{"formula": "villiaumite (NaF)", "case": "P = 1.5 GPa", "expt.": "NaF (Fm-3m) at ambient pressure: highest zone-centre phonon 250.5 cm⁻¹", "xc": "DFT (PBEsol)", "remark": "without LO-TO splitting", "maximum zone-center phonon frequency (no LO-TO splitting) [cm^-1]": 262}